PET-OMat-S (machine-learned potential) run on HfZr2VN4 (space group Pmm2) finished: average volume per atom = 11.3 A^3/atom
CHGNet 0.3.0 (machine-learned potential) run on Sc3AlN4 (scandium aluminum nitride) (space group Pm) (remark: doubtful) finished: average volume per atom = 12.6 A^3/atom
DFT-PBEsol run on Pb2ZrSnO6 (lead zirconium tin oxide) (space group I4mm) finished: average volume per atom = 14.0 A^3/atom
DFT-PBEsol run on Na2H2OS (space group Pm) finished: average volume per atom = 14.0 A^3/atom
DFT-PBEsol run on TiCo intermetallic (space group P-6m2) finished: average volume per atom = 12.9 A^3/atom
DFT-PBEsol run on MgGeO3 (space group R32) finished: average volume per atom = 9.7 A^3/atom; vs observed: MgGeO3 (C2/c): volume 10.88 Å³/atom (293 K, diffraction)
DFT-PBEsol run on Si2GeC (space group Cm), at 16 GPa finished: average volume per atom = 13.5 A^3/atom
DFT-PBEsol run on IrPtNi6Si8 (iridium platinum nickel silicide) (space group Pm), -2.4% isotropic strain within the (001) plane finished: average volume per atom = 12.3 A^3/atom
PET-OMat-S (machine-learned potential) run on Cu2OSe (space group P-4m2), +1.6% isotropic strain within the (001) plane finished: average volume per atom = 15.7 A^3/atom
PET-OMat-S (machine-learned potential) run on Mg2Pb (space group Fm-3m) finished: average volume per atom = 27.5 A^3/atom; vs observed: volume 26.62 Å³/atom (diffraction)
SevenNet-l3i5 (machine-learned potential) run on NbTaAg2 intermetallic (space group Imm2), pressure: 3 GPa finished: average volume per atom = 17.9 A^3/atom
DFT (LDA) run on Ge2SbInTe5 (space group P3m1) finished: average volume per atom = 27.4 A^3/atom
PET-OMAD-S (machine-learned potential) run on Be (space group P63/mmc), pressure: 8 GPa finished: average volume per atom = 7.4 A^3/atom; vs observed: Be (P63/mmc) at ambient pressure: volume 8.11 Å³/atom (diffraction)
PET-OMat-S (machine-learned potential) run on hexagonal InGaO3 finished: average volume per atom = 12.0 A^3/atom; vs observed: volume 11.42 Å³/atom (diffraction)
DFT-PBEsol run on TiTaNb2Co4 intermetallic (space group Amm2) finished: average volume per atom = 13.4 A^3/atom
MACE-MPA-0 (machine-learned potential) run on Ca2AsH (space group P-6m2), at 6 GPa finished: average volume per atom = 25.2 A^3/atom
DFT-PBEsol run on CoPt2Cu intermetallic (space group P2/m) finished: average volume per atom = 13.3 A^3/atom
PET-OMAD-S+D3(BJ) (machine-learned potential) run on MoSeTe (space group P-3m1), -2.4% isotropic strain within the (0001) plane finished: average volume per atom = 20.1 A^3/atom
DFT-PBEsol run on Ge3Si3N8 (space group C2), +0.8% isotropic strain within the (001) plane finished: average volume per atom = 10.6 A^3/atom
DFT-r2SCAN run on FeB-type YPt, uniaxial strain ε = -2.4% along [001] finished: average volume per atom = 22.0 A^3/atom
PET-OMAD-S (machine-learned potential) run on zinc-blende SiGe (space group F-43m) finished: average volume per atom = 21.2 A^3/atom
vdW-DF run on alpha-CsReO4 finished: average volume per atom = 22.6 A^3/atom
MACE-MPA-0 (machine-learned potential) run on Ga4N2PAs (space group P3m1) finished: average volume per atom = 16.7 A^3/atom
MACE-MPA-0 (machine-learned potential) run on VGeSi (space group Fdd2) finished: average volume per atom = 13.5 A^3/atom